Computed values

PBE+rVV10L gives CuSbF₄ (space group Cmmm) an atomic volume of 15.2 A^3/atom.

DFT (PBE) predicts that bcc indium has an atomic volume of 27.3 A^3/atom. When In (I4/mmm) is measured, the volume is 25.49 Å³/atom (diffraction).

DFT (PBE) gives ordered Al₀.₅In₁.₅O₃ (space group R3) an atomic volume of 12.0 A^3/atom.

MACE-MPA-0 (machine-learned potential) gives B1 rubidium bromide an atomic volume of 42.8 A^3/atom. Experimentally, it has a volume of 40.65 Å³/atom (diffraction).

DFT-LDA gives quartz (silica) (space group P3₂21) (-1% biaxial strain in the (0001) plane) an atomic volume of 11.6 A^3/atom. Measurements on unstrained SiO2 (P3221) find a volume of 12.56 Å³/atom (298 K, diffraction).

SevenNet-0 (machine-learned potential) gives wurtzite aluminum arsenide an atomic volume of 23.6 A^3/atom. In the lab, AlAs (F-43m) shows a volume of 22.67 Å³/atom (diffraction).

PET-OMat-S+D3(BJ) (machine-learned potential) gives lithium formate monohydrate (LiCH₃O₃) (at 2 GPa) an atomic volume of 8.7 A^3/atom.

DFT (PBEsol) predicts that CrFePtNi (space group Pmm2) (-0.75% biaxial strain in the (100) plane) has an atomic volume of 12.0 A^3/atom.

AM05 gives rutile GeO2 (space group P42/mnm) an atomic volume of 9.4 A^3/atom. Measurements on it find a volume of 9.26 Å³/atom (diffraction).

PW91 predicts that ordered Ta₀.₅Nb₀.₅N (space group Imm2) (-3% biaxial strain in the (100) plane) has an atomic volume of 10.5 A^3/atom.

GFN1-xTB (tight binding) gives zincblende indium phosphide (-1% biaxial strain in the (001) plane) an atomic volume of 26.5 A^3/atom. Experimentally, unstrained InP (F-43m) has a volume of 25.41 Å³/atom (diffraction).

PET-OMAD-S+D3(BJ) (machine-learned potential) gives Lu₂CaS₄ (space group Fd3̄m) an atomic volume of 24.3 A^3/atom. In the lab, Lu2CaS4 (Pnma) shows a volume of 22.62 Å³/atom (diffraction).